First-principles data

[SCAN] Zr₂Sn (P4/nmm, #129) (remark: doubtful: it includes the strain energy of another functional's geometry): energy of formation = -0.58 eV per atom
[PET-MAD-S 1.6 (machine-learned potential)] Ga₄AlSb₂As₃ (Imm2, #44): elastic Debye temperature = 298.7 K
[MGGAC] Rb3NbSe3Te (Cc): hole mass (harmonic mean over directions) = 2.179 m_e
[DFT-r2SCAN] Ga3AsSb2 (Cm): energy of formation = 0.06 eV per atom
[DFT (LDA)] Pb2SeS (P4/mmm), +1.5% shear strain between [001] and [110]: energy relative to the unstrained cell = 0.382 meV/atom, shear stress = 0.316 GPa
[DFT-PBEsol] BaTi2O5 (Pnma), +0.75% biaxial strain in the (100) plane: hole mass (harmonic mean over directions) = 5.621 m_e, energy relative to the unstrained cell = 0.835 meV/atom, mean in-plane stress, positive in tension = 1.459 GPa
[HSE06+BSE] SnSeO5 (C2/c), at 6 GPa: reflectance at 589 nm = 10.20 %, refractive index at 589 nm = 1.939
[DFT-r2SCAN] dhcp Al: volume = 15.9 Å³ per atom [lab value: Al (Fm-3m): volume = 16.41 Å³/atom (diffraction)]
[rev-vdW-DF2] YCl3 (Pmmn): onset of strong absorption (10 per μm) = 4.271 eV, reflectance at 589 nm = 11.38 %, refractive index at 589 nm = 2.018, extinction coefficient at 589 nm = 0.000, refractive index at 193 nm = 2.568, extinction coefficient at 193 nm = 0.696
[DFT-PBEsol] Ag4NiPtSe4 (Cm), on the lattice of Na4NiPtSe4: mean distance to the nearest neighbour = 2.498 Å, mean distance from the Ag site to its first shell of neighbours = 2.907 Å
[DFT-r2SCAN] Mg4CdSe2Te3 (R3m): density = 4.015 g/cm³, mean distance to the nearest neighbour = 2.676 Å, lattice constant a = 4.446 Å, lattice constant c = 54.40 Å, mean distance from the Mg site to its 4 nearest neighbours = 2.721 Å
[BEEF-vdW] RuPt₄Ni₃ (I4/mmm, #139) (remark: doubtful): energy of formation = -0.02 eV per atom